Computed values

crystal & space group & case & method & remark & result & experiment \\
\hline
tetragonal O$_{6}$Pb$_{2}$TiZr & I4/m & -1.5% isotropic strain within the (001) plane & DFT-PBE & - & harmonic average of the effective mass of holes over crystal directions 0.490 mₑ; E$_{strain}$ 5.241 meV per atom; ⟨σ$_{∥}$⟩ (tension positive) -4.109 GPa & - \\
GaAl2Sb2As & Imm2 & - & DFT-PBE & - & density 4.382 g/cm^3; average distance from each atom to its closest neighbor 2.562 Å; a 4.302 Å; lattice parameter b 12.87 Å; c 6.055 Å; average nearest-neighbor distance at the 4-coordinate Sb site 2.683 Å & - \\
wurtzite BN & - & -1% isotropic strain within the (10$\bar{1}$0) plane & non-SCC DFTB (tight binding) & - & volume 6.3 Å3/atom & unstrained BN (F-43m): volume = 5.91 Å³/atom (diffraction) \\
α-GeTe & R3m & +2.4% uniaxial strain along [0001] & RPBE & - & volume 29.8 Å3/atom & unstrained GeTe (Fm-3m): volume = 27.27 Å³/atom (diffraction) \\
MnFeCo2Ni4 & Pmm2 & -2% uniaxial strain along [100] & MEAM (force field) & - & E$_{strain}$ 1.965 meV per atom; uniaxial stress (tension positive) -2.751 GPa & - \\
SrZnPF & P4/nmm & - & DFT-PBE & - & average electron effective mass 0.25 mₑ & - \\
orthorhombic CNNbW & Pmm2 & -4.5% isotropic strain within the (010) plane & DFT-PBEsol & - & volume 9.9 Å3/atom & - \\
tetragonal Al$_{2}$HfMgO$_{6}$ & P4/mmm & - & r2SCAN+rVV10 & - & Debye temperature from elastic wave velocities 723.6 K & - \\
GeSi3 & R3m & -1.2% uniaxial strain along [0001] & DFT-PBEsol & - & average lateral strain 0.217 % & - \\
tetragonal Al$_{4}$CoGa$_{4}$Gd$_{2}$ & P4/mmm & - & MACE-MPA-0 (machine-learned potential) & - & volume 18.3 Å3/atom & - \\
GeI$_{4}$Mg & - & nanosheet & PET-OMat-S (machine-learned potential) & without LO-TO splitting & ω$_{max}$(Γ) 231 cm-1 & - \\
rhombohedral Hg$_{2}$SeTe & R3m & at 6 GPa & DFT-PBEsol & without LO-TO splitting & ω$_{max}$(Γ) 190 cm-1 & - \\